DFT (r2SCAN) predicts that an ordered Hg₀.₅Zn₀.₅Te(100) slab [Pmn2₁] (8.9 Å thick layer) has an EA of 3.88 eV.
DFT-LDA gives an AlPdCaSi₂(100) slab [I4̄m2] (8.1 Å thick layer) (remark: doubtful) a near-Fermi-level density of states (DOS, window half-width ≈ 0.2 eV) of 0.363 states/eV per atom.
HSE03 gives a Pt₃CaSi(100) slab [I4mm] (4.0 Å thick layer) a specific surface energy of 1.35 J/m^2.
DFT-LDA predicts that indium zinc sulfide [P4̄2m] has a hole conductivity effective mass (directional harmonic mean) of 0.381 m_e.
PBEsol+DMFT predicts that a CuPdAsO(100) slab [P4/nmm] (3.9 Å thick layer) has a largest local d moment surviving at long times in the paramagnet of 0.090 μB, a maximum short-time (τ = 0) d-shell moment of 0.797 μB and a quasiparticle mass enhancement 1/Z of 1.149.
hybrid DFT (HSE06) predicts that a neutral Sn monovacancy (V_Sn) in SnPdScLi [F4̄3m] (pure-element reservoirs, 32-atom supercell) (remark: doubtful: it includes the strain energy of another functional's geometry) has a formation enthalpy of 4.16 eV.
MACE-MPA-0 (machine-learned potential) predicts that Li substituting for V (site 1 of 3) in V5S8 [C2/m] (1 in 10) has an energy of substitution of 0.05 eV.
HISS predicts that a (110) film of Ru3PtGeSi3 (about 11 Å thick) has a near-Fermi-level density of states (DOS, window half-width ≈ 0.2 eV) of 0.207 states/eV per atom.
hybrid DFT (HSE06) predicts that the (100) surface of TaPd3 [P21/m] (9.5 Å film) has a near-Fermi-level density of states (DOS, window half-width ≈ 0.2 eV) of 0.414 states/eV per atom.
TASK predicts that a sheet of InGa3Se3S [Pm] (1 layer) (remark: doubtful) has an EA of 3.25 eV.
r2SCAN+rVV10 predicts that a NiMoB₂(010) slab [P2₁/m] (7.6 Å thick layer) has a near-Fermi-level density of states (DOS, window half-width ≈ 0.2 eV) of 0.433 states/eV per atom.
DFT (PBEsol) predicts that a neutral Zn-on-Cd antisite (Zn_Cd) in Zn₃Cd₂SSe₄ [C2] (pure-element reservoirs, 40-atom supercell) has a formation enthalpy of -0.18 eV.
DFT (r2SCAN) gives Sn₃PbCd₄S₈ [Pmm2] (remark: doubtful: the gap is so narrow that the bands may be inverted) a hole conductivity effective mass (directional harmonic mean) of 0.286 m_e.
BLYP gives a neutral Hf monovacancy (V_Hf) (15-fold site) in PtHf₁₀Sb₅ [C2] (pure-element reservoirs, 32-atom supercell) (remark: doubtful: it includes the strain energy of another functional's geometry) a formation enthalpy of 0.77 eV.
DFT (r2SCAN) gives a neutral W vacancy in VW [Pm-3m] (32-atom cell, W-rich) a formation enthalpy of 3.82 eV.
DFT (r2SCAN) predicts that a Na-for-Y substitution (Na_Y) in wakefieldite (yttrium vanadate) (on 1 of 6 sublattice sites) has an energy of substitution of 10.87 eV.
hybrid DFT (HSE06) gives a MgBa₂S₂I₂(100) slab [I4/mmm] (12.4 Å thick layer) a theoretical band gap of 2.97 eV.
MACE-MPA-0+D3(BJ) (machine-learned potential) predicts that BaSr3Cu4O6 [P1] has a B_0 of 52 GPa.
r2SCAN+D3(BJ)+SOC predicts that PtLa₄SeS₂ [P2/m] has a near-Fermi-level density of states (DOS, window half-width ≈ 0.4 eV) of 0.643 states/eV per atom.
DFT (PBEsol) gives a SiN₂(001) slab [Pa3̄] (6.7 Å thick layer) an EA of 2.71 eV.
DFT (PBEsol) predicts that a neutral S monovacancy (V_S) in Zn₂HgSSe₂ [Cm] (pure-element reservoirs, 36-atom supercell) has a formation enthalpy of 2.26 eV.
MACE-MPA-0 (machine-learned potential) predicts that In₂Zr [I4₁/amd] has a formation energy of -0.28 eV per atom. In the lab, it shows a formation enthalpy of -114.6 kJ/mol (298 K, drop solution calorimetry in liquid aluminium).
DFT-LDA gives Zn₂Au₃Cu₃Ba₈ [Fmm2] a near-Fermi-level density of states (DOS, window half-width ≈ 0.4 eV) of 0.759 states/eV per atom.
HISS predicts that an In-for-Ir substitution (In_Ir) (site 3 of 4) in monoclinic barium iridium trioxide [C2/m] (on 1 of 6 sublattice sites) has a cell spin magnetic moment of 4 μB and a maximum local spin moment of 0.971 μB.